DFT results

Task: estimate the AM05 result for Au6Cs4S5 [P31m, No. 157] (+3% biaxial strain in the (0001) plane).
Answer: calculated direct gap Eg,dir 2.342 eV

Q: What does HSE06 give for ordered PdTe0.5Se0.5S [Pc, No. 7] (+1.2% uniaxial strain along [001])?
A: The calculated Eg is 1.2 eV.

Task: estimate the LDA result for hexagonal GeSb4Te7 (+0.5% uniaxial strain along [0001]) (remark: doubtful: the gap is so narrow that the bands may be crossed or inverted).
Answer: calculated direct gap Eg,dir 0.116 eV

Task: estimate the GW (G0W0 from PBE) result for cubic perovskite PbKBr3.
Answer: calculated Eg 2.5 eV

Task: estimate the PBE result for ReSSe [P-3m1, No. 164] (+2% biaxial strain in the (0001) plane).
Answer: mean density of states in a window of roughly ±0.2 eV centred on EF 0.991 states/eV per atom

Q: What does PBE0@PBE give for GeBi3SbSe7 [P3m1, No. 156] (remark: doubtful: the step to a band edge, which was taken from another method's bands, may not hold here)?
A: The calculated Eg is 1.0 eV.

Task: estimate the r2SCAN+rVV10 result for ε-MoO3.
Answer: volume per atom 12 A^3/atom
In the lab, MoO3 (Pnma) shows a volume of 12.68 Å³/atom (diffraction).

Q: What does r2SCAN give for α-quartz SiO2 [P3221] (remark: doubtful: it includes the strain energy of another functional's geometry)?
A: The formation energy is -3.1 eV per atom.
Experiment gives it a formation enthalpy of -910.9 kJ/mol (low quartz (α-quartz), 298 K).